Computed values

SnCSi2O8 in C2, +1.5% biaxial strain in the (010) plane by HSE06@PBE → computed band gap 4.74 eV
ordered W0.5Mo0.5 in Cmmm, +1% biaxial strain in the (100) plane by GGA-PBEsol → longest distance from W to its first shell of neighbours 2.737 Å, strain normal to the (100) plane -0.667 %
HfZrTi2S8 in Pm by GGA-PBE → formation energy -1.34 eV per atom
Ca3MnReSe7 in I4mm by revPBE → density of states within about 0.4 eV of the Fermi level 0.472 states/eV per atom, spin polarisation near the Fermi level -1.29 %, largest spin moment on one atom 3.824 μB
ordered In0.5Ga1.5O3 in Cm, at 3 GPa by r²SCAN → computed band gap 2.54 eV [experiment: In0.5Ga1.5O3 (alloy): band gap 4.55 eV (PLD film)]
GeGaSbTe4, two-dimensional structure by r²SCAN → computed smallest direct gap 0.583 eV
ordered In0.5Ga0.5S in R3m by PBE+D3(BJ) → elastic constant C13 11.50 GPa, elastic constant C33 36.42 GPa, elastic constant C44 11.58 GPa
rutile-type IrO2 by r²SCAN → volume 10.8 Å³ per atom [experiment: volume 10.68 Å³/atom (diffraction)]
ZrSiC2 in P63mc by HSE06@PBE → computed band gap 1.60 eV
Zn2SnGeO6 in R3, +2.4% biaxial strain in the (0001) plane by HSE06@PBE → computed band gap 3.57 eV
SiSe2 in P3121 by RPBE → volume 28.4 Å³ per atom [experiment: SiSe2 (Ibam): volume 28.28 Å³/atom (diffraction)]
ordered Ta0.5Nb0.5Mo in Pmmm by GGA-PBEsol → longest distance from Nb to its first shell of neighbours 2.792 Å
HfN in F-43m by r2SCAN+rVV10 → density of states within about 0.2 eV of the Fermi level 0.302 states/eV per atom, mean Fermi velocity 7.814 10⁵ m/s
hcp Cu, +1.5% biaxial strain in the (10-10) plane by GGA-PBEsol → lattice constant c 4.183 Å, density 9.148 g/cm³, mean distance to the nearest neighbour 2.505 Å, shortest distance from Cu to its first shell of neighbours 2.505 Å, longest distance from Cu to its first shell of neighbours 2.561 Å, strain normal to the (10-10) plane -1.467 % [experiment: unstrained Cu (Fm-3m): density 8900 kg/m³ (300 K)]
HfZrO3Te, two-dimensional structure, -1% uniaxial strain along a shortest lattice vector by GGA-PBEsol → energy relative to the unstrained cell 1.148 meV/atom, uniaxial stress, positive in tension -1.534 N/m
PbGe2C in P3m1, -1% biaxial strain in the (0001) plane by rev-vdW-DF2 → strain normal to the (0001) plane 0.815 %
MgZnAs2O7 in C2, C2 order with 100% unlike pairs by HSE06@PBE (remark: doubtful: the cell's symmetry or starting geometry may have kept it from a lower structure) → computed band gap 4.63 eV
h-BN by HSE → computed smallest direct gap 4.830 eV [experiment: BN (hexagonal (h-BN), P63/mmc): smallest direct gap 6.45 eV (film, doped, 300 K, photocurrent excitation spectroscopy)]
NiCO3 in R-3c by GGA-PBEsol (remark: not the ground state) → volume 8.7 Å³ per atom [experiment: volume 8.98 Å³/atom (diffraction)]
WIr2Al in Fm-3m by GGA-PBE → density of states within about 0.2 eV of the Fermi level 1.411 states/eV per atom, mean Fermi velocity 2.567 10⁵ m/s
AlSb in P63/mmc by PBE+D4 → volume 22.9 Å³ per atom [experiment: AlSb (F-43m): volume 28.86 Å³/atom (diffraction)]
MgGeN2 in R-3m, +2% biaxial strain in the (0001) plane by GGA-PBEsol → static dielectric constant 25.9
HfWMo2N4 in P2/m by revPBE → density of states within about 0.2 eV of the Fermi level 0.458 states/eV per atom
Ba2O3 in I41md by GGA-PBE → mean electron effective mass 1.34 electron masses
Ba2FeSnO6 in P4/mmm by GGA-PBE → volume 13.8 Å³ per atom
Ge4Si in C2/m by PET-OMat-S (machine-learned potential) → volume 23.1 Å³ per atom
ordered Ga0.5Al0.5P in P-4m2, +0.8% uniaxial strain along [100] by GGA-PBE → volume 21.0 Å³ per atom
ordered KCl0.75Br0.25 in R-3m, +3% biaxial strain in the (0001) plane, other dimensions held by RPBE+D3 → mean electron effective mass 0.45 electron masses
BaNi2Ge2 in I4/mmm by GGA-PBEsol → density of states within about 0.2 eV of the Fermi level 0.628 states/eV per atom
TiN, +1.5% uniaxial strain along [111] by LDA → density of states within about 0.2 eV of the Fermi level 0.427 states/eV per atom, mean Fermi velocity 6.961 10⁵ m/s
ordered Mg0.5Zn0.5Te in P3m1, -1.2% biaxial strain in the (0001) plane by GLLB-SC → hole mass (harmonic mean over directions) 0.362 m_e
L12 Fe3Pt in Pm-3m by SevenNet-l3i5 (machine-learned potential) → shear modulus (Hill average) 30.26 GPa, Young's modulus (Hill average) 85.42 GPa, elastic constant C11 175.2 GPa, elastic constant C12 153.4 GPa, elastic constant C44 58.10 GPa, Poisson's ratio (Hill average) 0.411